Calculated properties

[PET-OMat-S (machine-learned potential)] tetragonal tantalum tetratelluride in P4/mcc, [110], [001] shear strain component = +3.38%: total energy per atom referenced to zero strain = 1.030 meV per atom, shear stress = 0.312 GPa
[HSE06] YScO4 in Cm: theoretical lowest direct band-gap energy E_dir = 5.624 eV
[PBEsol] tetragonal Be₂CdHgTe₄ in I-4: hole effective mass (harmonic mean over directions) = 0.296 m0, Hill shear modulus = 24.20 GPa, Young's modulus (Voigt–Reuss–Hill average) = 62.54 GPa, elastic modulus C11 = 74.18 GPa, elastic modulus C12 = 40.50 GPa
[mBEEF] delafossite silver indium oxide, [11-20] axis strained uniaxially by -2%: cell volume per atom = 14.9 Å3/atom [measured: unstrained AgInO2 (R-3m): volume 14.63 Å³/atom (diffraction)]
[r2SCAN] LaBiScAlO6 in R3: mass density = 7.071 g/cm3, average distance from each atom to its closest neighbor = 2.028 angstrom, unit cell dimension a = 5.595 angstrom, lattice parameter c = 13.41 angstrom, mean bond length between the Sc site and its 6 nearest neighbours = 2.090 angstrom
[HISS] Fr6H2BrCl3 in Cm, +3% biaxial strain in the (100) plane: theoretical lowest direct band-gap energy E_dir = 4.002 eV, total energy per atom referenced to zero strain = 3.495 meV per atom, mean biaxial stress (tension positive) = 0.430 GPa
[PBEsol] BaLa2SnO6 in R3: static dielectric constant κ = 18.9
[optPBE-vdW] cubic Ce₃SnO₈ in Pm-3m: cell volume per atom = 13.3 Å3/atom
[r2SCAN] monoclinic HfZr₃Ga₄ in Cm (remark: without LO-TO splitting): maximum zone-center phonon frequency (no LO-TO splitting) = 254 cm-1
[PBEsol] hexagonal TiCoGe in P-62m, [11-20] axis strained uniaxially by -1.2%: cell volume per atom = 13.2 Å3/atom
[r2SCAN] rhombohedral Cs₄ZnP₂ in R-3m, (0001) in-plane biaxial strain of -0.8%: static dielectric constant κ = 8.7
[rVV10] orthorhombic silicon monosulfide in Cmc2₁, +3% equibiaxial strain in (010), other strain components zero: average distance from each atom to its closest neighbor = 2.204 angstrom, shortest center-to-vertex distance in the S coordination polyhedron = 2.204 angstrom, longest S bond length in the first coordination shell = 2.204 angstrom
[PET-OMat-S (machine-learned potential)] orthorhombic HfScTa₂Ga₂ in Imma: enthalpy of formation = -0.35 eV atom⁻¹
[AM05] tetragonal TaNbAl in I4mm: average DOS within approximately ±0.2 eV of the Fermi level = 1.037 states/eV per atom, average vF = 2.801 10⁵ m/s
[PBEsol] trigonal SrCa₂Sb₂ in P-3m1: hole effective mass (harmonic mean over directions) = 0.410 m0, Hill shear modulus = 17.13 GPa, Young's modulus (Voigt–Reuss–Hill average) = 43.70 GPa, elastic modulus C11 = 59.75 GPa, elastic modulus C12 = 27.06 GPa
[r2SCAN] rhombohedral caesium germanium bromide in R3m: theoretical lowest direct band-gap energy E_dir = 1.502 eV
[rev-vdW-DF2] rhombohedral Ta₄W in R-3m: softest optical mode frequency at q = 0 (negative if unstable) = 127.7 cm-1
[PBEsol] orthorhombic Pt₂Ni₂CuRu₃ in Fmmm: cell volume per atom = 12.9 Å3/atom
[vdW-DF3-opt1] hexagonal Ti₂NbAl₃ in P-6m2: average DOS within approximately ±0.2 eV of the Fermi level = 1.110 states/eV per atom
[MACE-MPA-0 (machine-learned potential)] monoclinic NaAl₂S₃I in Cm, (001) in-plane biaxial strain of -2.25%: cell volume per atom = 26.1 Å3/atom
[vdW-DF-cx] cubic Ba₂SnNbO₆ in Fm-3m: enthalpy of formation = -2.75 eV atom⁻¹
[r2SCAN] Ca4Zn in I4/m: enthalpy of formation = -0.09 eV atom⁻¹
[PET-MAD-S 1.6 (machine-learned potential)] rhombohedral TaNbCuAl₃ in R3m, +2% strain along the [1-100] axis, no transverse cell relaxation: softest optical mode frequency at q = 0 (negative if unstable) = 108.2 cm-1
[r2SCAN] cubic ScPdSn in F-43m: average DOS within approximately ±0.2 eV of the Fermi level = 0.861 states/eV per atom, average vF = 3.722 10⁵ m/s, Drude ħω_p (rms average over x, y and z) = 4.303 eV, directionally averaged resistivity–mean free path product = 11.88 10⁻¹⁶ Ω m²